We ran r²SCAN+U+rVV10 on MnFe6In4AlO18 (Pnnm) and found that its shear modulus is 74 GPa and its Young's modulus is 197 GPa.

When V2TiS7 (Pmmn) is calculated with r²SCAN+rVV10, the volume is 18.3 Å^3/atom.

We ran r2SCAN meta-GGA on TaMnBaN3 (Pna21) and found that its calculated E_gap is 1.76 eV.

We ran HSE06 hybrid DFT on Al3ScC3 (P63/mmc) and found that its calculated E_gap is 0.74 eV.

When W3Al2N6 (Cmcm) is calculated with r2SCAN meta-GGA, the shear modulus is 113 GPa and the Young's modulus is 292 GPa.

When Sn2HgCu2O4 (Pm) is calculated with r²SCAN+rVV10, the magnetic moment is 0.00 Bohr magnetons per atom.

When the (110) surface of FeO2 (P42/mnm) is calculated with r2SCAN meta-GGA, the VBM depth below vacuum is 7.61 eV.

When LiB3O2N2 (P-4m2) is calculated with r2SCAN meta-GGA, the shear modulus is 161 GPa and the Young's modulus is 399 GPa.

We ran r2SCAN meta-GGA on Al2GaCo (Cm) and found that its ΔH_f is -0.32 eV/atom.

We ran r²SCAN+U on Tc4Cu3SrO12 (Im-3) and found that its volume is 10.7 Å^3/atom.

We ran r2SCAN meta-GGA on the (11-1) surface of Li2Mn3Si3O10 (C2/c) (remark: may be polar) and found that its surface energy γ is 0.97 J/m^2.

We ran r2SCAN meta-GGA on Cr2La2B3 (Cmm2) and found that its theoretical density is 5.30 g/cm3, its decomposition energy (negative if stable) is 166 meV/atom, its cohesive energy per atom is 4.96 eV/atom and its DOS at E_F is 0.36 per eV per atom.

We ran r²SCAN+U on Ti4O7 (P1) and found that its largest atomic magnetic moment is 0.62 μB, its saturation magnetization is 0.00 T and its energy advantage of parallel spin alignment over the best alternative arrangement is -2 meV per magnetic atom.

When CuGe2Sb2 (P-3m1) (no spin) is calculated with r²SCAN+rVV10, the ΔH_f is 0.04 eV/atom.

When Ir5Ba3O15 (P4/mbm) is calculated with r2SCAN meta-GGA, the calculated E_gap is 0.00 eV.

Experiment gives Rb2UO4 (I4/mmm) a formation enthalpy of -1923 kJ/mol (298.15 K, solution calorimetry). We ran HSE06 hybrid DFT on Rb2UO4 (I4/mmm) and found that its ΔH_f is -2.76 eV/atom.

We ran r²SCAN+rVV10 on MoRuAl2Se6 (P-1) (no spin) and found that its theoretical density is 5.45 g/cm3 and its cohesive energy per atom is 4.21 eV/atom.

We ran r²SCAN+rVV10 on the (01-12) surface of GaAg2IO6 (R-3) and found that its surface energy γ is 0.77 J/m^2.

When YPtCrO5 (P-1) is calculated with r²SCAN+U, the ΔH_f is -2.25 eV/atom.

When Mn2Y2Te5 (C2/m) is calculated with r²SCAN+rVV10, the ΔH_f is -1.16 eV/atom.

We ran r2SCAN meta-GGA on the (411) surface of W4TiSi3 (I4/mcm) and found that its work function Φ is 4.28 eV.

When NiCa4O5 (Pmma) is calculated with r²SCAN+U, the spin-spiral stabilization energy relative to the most stable collinear configuration is 0.7 meV per magnetic atom and the canting angle from collinear alignment of the spin spiral's closest spins that rotate relative to each other is 76 degrees.

When Ge2TcO6 (P-31m) is calculated with r2SCAN meta-GGA, the largest atomic magnetic moment is 1.76 μB, the saturation magnetization is 0.00 T and the energy advantage of parallel spin alignment over the best alternative arrangement is -20 meV per magnetic atom.

We ran r²SCAN+U on NiBeBiO4 (Pnma) and found that its calculated minimum direct energy gap is 0.58 eV.

We ran r2SCAN meta-GGA on CoTi3B (Pm-3m) and found that its volume is 15.0 Å^3/atom.

When GeSiN2S (C2) is calculated with r²SCAN+rVV10, the volume is 14.8 Å^3/atom.

When ZnRh2SnO6 (R3) is calculated with r²SCAN+rVV10, the ΔH_f is -1.33 eV/atom.

We ran r2SCAN meta-GGA on Zn2CuO3 (Pm) and found that its volume is 11.4 Å^3/atom.

When CoZnCa3O6 (R-3c) is calculated with r²SCAN+U, the magnetic moment is 0.09 Bohr magnetons per atom.

We ran PET-MAD, harmonic, on a structure that the potential relaxed and DFT didn't on In10Ni3 (R-3m) and found that its lowest zone-center optical phonon frequency (MLIP, imaginary shown as negative) is 32 cm^-1, its MLIP highest zone-center phonon frequency without the non-analytical correction is 201 cm^-1, its lowest phonon frequency at cell-doubling wavevectors from a machine-learning potential (negative if imaginary) is 18 cm^-1, its imaginary soft-mode frequency from an ML potential (most negative value, 0 if none) is 0 cm^-1, its highest phonon wavenumber calculated with a machine-learning force field is 208 cm^-1 and its average phonon frequency from a machine-learning interatomic potential is 116 cm^-1.

When In2Sr3N4 (C2/m) (no spin) is calculated with r2SCAN meta-GGA, the theoretical density is 5.44 g/cm3 and the cohesive energy per atom is 3.82 eV/atom.

When LaNiSb (F-43m) is calculated with HSEsol, the calculated minimum direct energy gap is 1.38 eV, the calculated fundamental gap including spin–orbit effects is 0.62 eV, the theoretical density is 7.65 g/cm3 and the decomposition energy (negative if stable) is 17 meV/atom.